First-principles data

Task: estimate the PBE0 result for C4 Hf2 Si1 Ti1 (space group P3m1).
Answer: calculated bandgap 2.30 eV

Task: estimate the LDA result for Al2 As4 Ca3 (space group C2/c).
Answer: calculated bandgap 1.01 eV

Q: What does HSE06 give for Ag3LiS2 (space group R-3m)?
A: The calculated bandgap is 3.13 eV.

Q: What does r²SCAN+rVV10 give for Ba2 Mn1 O3 (space group Immm)?
A: The calculated bandgap is 0.00 eV.

Task: estimate the PBE0 result for Ba1 Bi1 F1 Mg1 (space group P4/nmm) (-2% equibiaxial strain in (001)).
Answer: calculated bandgap 2.25 eV
As measured, unstrained Ba1 Bi1 F1 Mg1 (LaOAgS-type (1111) tetragonal, P4/nmm) has a band gap of 0.9 eV (powder, diffuse reflectance).

Q: What does HSE06+D3 give for As2 S6 Ti1 (space group R3) (-1.5% equibiaxial strain in (0001))?
A: The calculated bandgap is 2.16 eV.

Q: What does r2SCAN give for Ga5 In1 N7 Sc1 (space group R3m)?
A: The calculated bandgap is 1.41 eV.

Task: estimate the HSE12s result for Cu1 Mo1 Pt2 (space group P4/mmm).
Answer: calculated bandgap 0.00 eV

Q: What does r2SCAN give for gallium vanadate (space group I-4) (at 6 GPa) (remark: doubtful: two programs disagree under PBEsol)?
A: The calculated bandgap is 3.46 eV.

Task: estimate the r2SCAN result for Mn1 Ru3 Sn8 (space group P422).
Answer: calculated bandgap 0.00 eV

Task: estimate the HISS result for B2 PdCu (-0.5% equibiaxial strain in (111)).
Answer: calculated bandgap 0.00 eV
When unstrained PdCu (Pm-3m) is measured, the band gap is 0 eV (metallic, no gap).

Task: estimate the optB88-vdW result for cubic barium zirconate (space group Pm-3m).
Answer: calculated bandgap 3.23 eV
In experiments on it, the band gap is 5.3 eV (cubic perovskite).

Q: What does HISS give for C3 Ta3 W2 Zr1 (space group P3m1)?
A: The calculated bandgap is 0.00 eV.

Task: estimate the r²SCAN+D3(BJ) result for S2 Se4 Zr3 (space group P-3m1) (+2% (0001) biaxial strain, out-of-plane dimension fixed).
Answer: calculated bandgap 0.86 eV

Task: estimate the HSE06 result for Al2 As1 In1 P2 (space group I-4m2).
Answer: calculated bandgap 2.20 eV

Q: What does HSE06 give for Ba1 O6 W1 Zr1 (space group P312)?
A: The calculated bandgap is 4.95 eV.